Sc$_3$O [P6$_3$/mcm] was studied in PBEsol, where its computed E$_g$ equals 0.00 eV.
Within DD-r2SCANH, CsPo [Pbam] ((001) biaxial strain, ε$_∥$ = +3%, ε$_⊥$ = 0) is found to have a computed E$_g$ of 1.66 eV.
Within PBEsol+DMFT, NbWCo$_9$Cu [R3m] is found to have a computed E$_g$ of 0.00 eV.
Within r2SCAN+rVV10, Ge$_3$Bi$_2$Te$_6$ [R3m] is found to have a computed E$_g$ of 0.00 eV. When Ge3Bi2Te6 (R-3m) is measured, the band gap is 0.24 eV (0 K, intrinsic conductivity against temperature).
Within HSE06, GdScCu4 [Pnnm] is found to have a computed E$_g$ of 0.00 eV.
C6H4ClAs3 [P-1] was studied in HSE06+D3(BJ), where its computed E$_g$ equals 1.40 eV.
Within HSE06, Sc$_2$TiInO$_6$ [R3] is found to have a computed E$_g$ of 0.00 eV.
NiCu$_6$ [C2/m] (-0.75% [010] uniaxial strain) was studied in r2SCAN, where its computed E$_g$ equals 0.00 eV.
Within r2SCAN+D3(BJ), C16Cl8N2 [P-1] is found to have a computed E$_g$ of 1.25 eV.
Within PBEsol+U+SOC, NdNiO2 [P4/mmm] is found to have a computed E$_g$ of 0.00 eV.
Within HSE06, NaFeAlH$_6$ [P312] (+0.75% isotropic strain within the (0001) plane) is found to have a computed E$_g$ of 3.50 eV.
CoPd3 [Cmmm] was studied in WC, where its computed E$_g$ equals 0.00 eV.